wurtzite zinc(II) sulfide [P63mc], initially wurtzite by Stillinger-Weber (force field) -> average volume per atom 20 A^3/atom [expt.: volume 19.81 Å³/atom (diffraction)]
hexagonal close-packed lanthanum metal by DFT (r2SCAN) -> average volume per atom 38 A^3/atom [expt.: La (Fm-3m): volume 37.30 Å³/atom (diffraction)]
cubic titanium(II) fluoride [Fm-3m] by DFT (PBE) -> average volume per atom 12 A^3/atom [expt.: volume 11.42 Å³/atom (diffraction)]
LaRu2P2 [I4/mmm] by DFT (PBEsol) -> average volume per atom 17 A^3/atom